1. InGa2AlSb4 [Amm2], -3% biaxial strain in the (100) plane: DFT (r2SCAN) strain energy 19.04 meV atom⁻¹, average in-plane stress (tensile positive) -3.378 GPa
2. orthorhombic VMoIrRh [Pmmm]: hybrid DFT (HSE06) bulk modulus B0 309 GPa
3. tetragonal Ti₃Mn₂Fe [P4/mmm]: MACE-MPA-0 (machine-learned potential) formation energy -0.34 eV/atom
4. tetragonal BaGaAlS₄ [P4/nbm]: DFT (PBEsol) long-wavelength refractive index n∞ averaged over polarisation directions 2.223, birefringence (ne − no) 0.152
5. Mg2HfO4 [Fd-3m], at 16 GPa: hybrid DFT (HSE06) calculated energy gap 6.52 eV
6. GaSnSb [P-3m1], +1.5% uniaxial strain along [1-100]: DFT-LDA calculated energy gap 0.00 eV
7. rhombohedral magnesium germanium nitride [R-3m], under uniaxial strain of -0.5% in the [11-20] direction: DFT-LDA calculated energy gap 2.26 eV [experiment: MgGeN2 (Pna21): band gap 4.28 eV (film, optical transmittance)]
8. GaAlN2 [Cm], +1.5% uniaxial strain along [100]: DFT (r2SCAN) lowest zone-center optical phonon frequency (negative if imaginary) 158.8 cm-1, ε∞ (isotropic average) 4.787, long-wavelength refractive index n∞ averaged over polarisation directions 2.188 [experiment: Al0.5Ga0.5N (alloy, P63mc): electronic permittivity 4.4 (film, in the basal plane, infrared ellipsometry)]
9. FrKBr2 [R-3m]: DFT (PBEsol) average volume per atom 41.8 Å³ per atom
10. cubic Rb₂AsAgCl₆ [Fm-3m]: hybrid DFT (HSE06) average volume per atom 28.0 Å³ per atom
11. tetragonal Hf₂Nb₂Zn [I4/mmm]: hybrid DFT (HSE06) average volume per atom 19.0 Å³ per atom
12. A15 V3Au [Pm-3n], +2.4% biaxial strain in the (001) plane, other dimensions held: PBEsol+SOC (remark: doubtful: the average over energy may be far from the value at the Fermi level itself, and can even change the other way) electronic DOS in a window of about ±0.2 eV centered on the Fermi energy 1.855 states/eV per atom
13. rhombohedral Ta₂W₄Ti [R-3m]: DFT (PBEsol) (remark: without LO-TO splitting) highest optical phonon frequency at Γ 275 cm-1
14. rhombohedral Mo₂Si₃C₅ [R3m], (0001) biaxial strain, ε = +2%: PET-OMat-S (machine-learned potential) (remark: without LO-TO splitting) highest optical phonon frequency at Γ 805 cm-1
15. K2TeBr4I2 [I4/m]: DFT (r2SCAN) (remark: without LO-TO splitting) highest optical phonon frequency at Γ 176 cm-1
16. orthorhombic Na₃H₂F [Immm], at 1.5 GPa: HSEsol+SOC average volume per atom 12.4 Å³ per atom